First-principles data

With PET-OMAD-S (machine-learned potential), we obtain for BaAs3 in C2/m (biaxial ε∥ = +1.6%, (001) plane) a lowest optical-branch frequency at the BZ center (negative for an imaginary mode) of 44.51 cm-1.

Calculations on AgAlS2 in P3m1 (biaxial ε∥ = -1.6%, (11-20) plane) with HSE12 yield a calculated bandgap energy of 3.1 eV. When unstrained AgAlS2 (chalcopyrite, I-42d) is measured, the band gap is 3.13 eV.

With r2SCANh, we obtain for InAlB2P4 in Pmm2 (at 2.5 GPa) a calculated minimum direct energy gap of 1.156 eV.

Calculations on MnGa2S4 in I-4 (biaxial ε∥ = +3%, (001) plane) with DFT-r2SCAN yield a volume per atom of 22 Å3/atom. Experimentally, unstrained MnGa2S4 (C2/c) has a volume of 20.77 Å³/atom (diffraction).

With PET-OMAD-S (machine-learned potential), we obtain for Cs3RbCu2As2 in Pm a formation enthalpy of -0.3 eV atom⁻¹.

Calculations on Ga2AlB3N2P4 in Cm (biaxial ε∥ = -0.75%, (001) plane) with DFT-HSE06 (remark: without LO-TO splitting) yield an ω_max(Γ) of 953 cm-1.

With DFT-HSE06, we obtain for TaNi6Sn in P4/mmm (remark: doubtful: it includes the strain energy of another functional's geometry) a formation enthalpy of -0.2 eV atom⁻¹.

With DFT-r2SCAN, we obtain for Pt2Si in Fm-3m (remark: without LO-TO splitting) an ω_max(Γ) of 329 cm-1.